DFT results

CdMg₃TeS₃ (R3m) (ε_[11-20] = +0.5%, uniaxial) was studied in MS2, where its calculated bandgap equals 1.9 eV.
Within DSH, Mg₂NF (I4₁/amd) (pressurized to 10 GPa) is found to have a calculated bandgap of 5.1 eV.
Within PBEsol, HfZr2GeO8 (I-42m) is found to have a calculated bandgap of 4.1 eV.
CuAu₂FrSe₂ (C2/m) (ε_[010] = -2%, uniaxial) was studied in DSH, where its calculated bandgap equals 3.0 eV.
Hf₃Ge₃N₈ (R-3m) was studied in WC, where its calculated bandgap equals 0.0 eV.
Within HSE06, Ga₅P₃Sb₂ (I-4m2) is found to have a calculated bandgap of 1.2 eV.
Within HSE06, Li₅H₄F (C2/m) is found to have a calculated bandgap of 5.2 eV.
Y3Co2Ga (P4/mmm) (-2.25% biaxial strain in the (001) plane) was studied in HSE03, where its calculated bandgap equals 0.0 eV.
PtCu₂Ni₃ (C2/m) was studied in PBEsol, where its calculated bandgap equals 0.0 eV.
Within HISS, InSbS (P2₁/m) (lattice parameters set to InAsS values) is found to have a calculated bandgap of 0.0 eV.
Within HISS+SOC, AuBa₂P (Fm-3m) is found to have a calculated bandgap of 1.1 eV.
Within r2SCANh, Ba2SrTeO6 (R-3) is found to have a calculated bandgap of 5.0 eV.
Within HSE06, AlHg₂NaS₄ (I-42m) is found to have a calculated bandgap of 2.0 eV.
Within HSE12s, LuRbTe₂ (R-3m) is found to have a calculated bandgap of 2.1 eV.
Within DD-RSH-CAM, CsNaOsO4 (I-4) is found to have a calculated bandgap of 5.3 eV.
Au₄Ca₂Ba₂AsP₃ (Cm) was studied in HSE06, where its calculated bandgap equals 0.0 eV.
Au₂AsPO₈ (C2) (ε_[010] = +3.6%, uniaxial) was studied in DD-RSH-CAM, where its calculated bandgap equals 5.4 eV.
SnRu₂Mn (P4/mmm) was studied in LDA, where its calculated bandgap equals 0.0 eV.
WTi₃ (Immm) was studied in HSE06, where its calculated bandgap equals 0.0 eV.
Within HSE06, Y2CoCuC (P4/mmm) (on the lattice of Y2CoPdC) is found to have a calculated bandgap of 0.0 eV.
Within r2SCAN, HfTa₂AsP₂ (Amm2) (lattice parameters set to Ta₂NbAsP₂ values) is found to have a calculated bandgap of 0.0 eV.
PtTiSi (P6₃mc) was studied in PBEsol+DMFT, where its calculated bandgap equals 0.0 eV.
Pb₅Sn₃Rh₄ (P-43m) (ε_[110] = -1.2%, uniaxial) was studied in r2SCAN, where its calculated bandgap equals 0.0 eV.
Within LDA, wurtzite CdSe (P63mc) is found to have a calculated bandgap of 0.3 eV. Experimentally, CdSe (P63mc) has a band gap of 1.73 eV (wurtzite, at Γ).
ZnHg₃MgTe₅ (R3m) was studied in HSE06, where its calculated bandgap equals 0.5 eV.
Within SCAN, CaHf2Pt3 (P4/mmm) is found to have a calculated bandgap of 0.0 eV.
Within HSE06+D3, HfS2 (R-3m) (at 1.5 GPa) is found to have a calculated bandgap of 1.6 eV. As measured, HfS2 (CdI2-type layered hexagonal, P-3m1) at ambient pressure has a band gap of 2.01 eV (single crystal, 300 K, optical absorption).
SnCsH (Ama2) was studied in r2SCAN0, where its calculated bandgap equals 1.9 eV.
TiZn₆O₈ (Fm-3m) was studied in WC, where its calculated bandgap equals 1.6 eV.
Within r2SCAN+rVV10, Ga₂Pd₂YLa (P-3m1) is found to have a calculated bandgap of 0.0 eV.
2H-WSe2 (P63/mmc) (+3% uniaxial strain along [11-20], other dimensions held) was studied in rev-vdW-DF2, where its calculated bandgap equals 0.9 eV. When WSe2 (P63/mmc) is measured, the band gap is 1.2 eV (n-type).
Ti2Pt2PbSi (R3m) was studied in PBE0, where its calculated bandgap equals 1.8 eV.